DFT results

Within revTPSS, an ultrathin sheet of HfMoS4 (+2.25% biaxial strain in its plane) is found to have a WF of 6.28 eV. Within MACE-MPA-0 (machine-learned potential), NiPtCd2Al8 (space group P2/m, no. 10) (-0.75% biaxial strain in the (001) plane) is found to have an elastic strain energy of 0.900 meV per atom and a half-trace of the in-plane stress tensor (compression negative) of -1.012 GPa. Within MACE-MPA-0 (machine-learned potential), FeCoMnNi (space group Pmmm, no. 47) (remark: without LO-TO splitting) is found to have a highest optical phonon frequency at Γ of 264 1/cm. Within PBE, baddeleyite-type TaNO (-2.4% uniaxial strain along [001]) is found to have an atomic volume of 10.8 Å^3/atom. Measurements on unstrained TaNO (P21/c) find a volume of 10.76 Å³/atom (diffraction). Within LDA, Li4AgF5 (space group R-3m, no. 166) (+1% biaxial strain in the (0001) plane) is found to have a theoretical E_g^dir of 2.465 eV. Al2Ga2PSb3 (space group Amm2, no. 38) was studied in PBEsol, where its atomic volume equals 26.6 Å^3/atom. Within r²SCAN, Cd4TeSe2S (space group P-42m, no. 111) is found to have a theoretical E_g^dir of 0.948 eV. Within PBE, Ru2GeSi (space group P21) is found to have a calculated density of 9.002 g/cm^3, an average nearest-neighbor distance ⟨d_NN⟩ of 2.428 Å, a unit cell dimension a of 4.806 Å, a b of 4.817 Å, a unit cell dimension c of 4.827 Å and a conventional unit cell angle β of 91.06 deg. Within r²SCAN, Ba2SbNbSe6 (space group P-3m1, no. 164) (remark: doubtful: the gap is so narrow that the bands may be crossed or inverted) is found to have a theoretical energy band gap of 0.14 eV. ordered Ga0.75Al0.25N (space group Pm, no. 6) (at 4 GPa) was studied in PET-OMAD-S (machine-learned potential), where its atomic volume equals 10.9 Å^3/atom. ordered Hf0.2Zr0.8N (space group C2/m, no. 12) (+1.5% shear strain between [010] and [100]) was studied in PBE, where its DOS within ~0.2 eV of E_F equals 0.341 states/eV per atom, its elastic strain energy equals 1.648 meV per atom and its shear stress τ equals 2.943 GPa. Within PBE, GeBiInTe4 (space group I-4m2, no. 119) is found to have a formation energy from the elements of -0.08 eV/atom. 4H-SiC was studied in HSE06@PBE, where its theoretical energy band gap equals 3.17 eV. As measured, it has a band gap of 3.2 eV (4H, 298 K). Ba2SrTi3O9 (space group P4/mmm) (+1% uniaxial strain along [001], other dimensions held) was studied in MACE-MPA-0 (machine-learned potential), where its elastic strain energy equals 1.134 meV per atom and its uniaxial stress (tension positive) equals 2.782 GPa. rock-salt ZnO (space group Fm-3m) (+1.6% biaxial strain in the (001) plane) was studied in PBEsol (remark: without LO-TO splitting), where its highest optical phonon frequency at Γ equals 301 1/cm. In experiments on unstrained ZnO (P63mc), the highest zone-centre phonon is 551.7 cm⁻¹ (single crystal, 10 K, inelastic neutron scattering). Within PBE, GeSi5 (space group I-4m2, no. 119) is found to have an atomic volume of 20.9 Å^3/atom. Within PBEsol, Li4TiCO6 (space group C2, no. 5) (-3% biaxial strain in the (001) plane, other dimensions held) is found to have a reciprocal of the direction-averaged inverse hole effective mass of 1.880 m0, an elastic strain energy of 11.51 meV per atom and a half-trace of the in-plane stress tensor (compression negative) of -6.723 GPa. Within GFN1-xTB (tight binding), TaNbW2Se8 (space group Pmm2, no. 25) is found to have a DOS within ~0.4 eV of E_F of 0.470 states/eV per atom, an arithmetic mean of the Voigt and Reuss shear moduli of 25.20 GPa, a VRH-averaged elastic modulus E of 65.57 GPa and a Hill-averaged Poisson ratio of 0.301. half-Heusler ZrCoBi was studied in GW (G₀W₀@PBE), where its theoretical energy band gap equals 1.19 eV. Within PBE, YCo4Ni (space group P-6m2, no. 187) is found to have an atomic volume of 13.7 Å^3/atom. tetragonal PbTiO3 (-1.6% biaxial strain in the (001) plane) was studied in PBEsol, where its theoretical E_g^dir equals 2.694 eV. Within LDA, ScBN2 (space group Pmn21, no. 31) is found to have a theoretical energy band gap of 0.68 eV. Within MACE-MPA-0 (machine-learned potential), Ag2GeO3 (space group Cmc21, no. 36) is found to have a formation energy from the elements of -0.97 eV/atom. ordered W0.6Mo0.4C (space group Cm, no. 8) (-0.75% biaxial strain in the (100) plane) was studied in PBEsol, where its DOS within ~0.2 eV of E_F equals 0.176 states/eV per atom, its elastic strain energy equals 3.162 meV per atom and its half-trace of the in-plane stress tensor (compression negative) equals -6.540 GPa.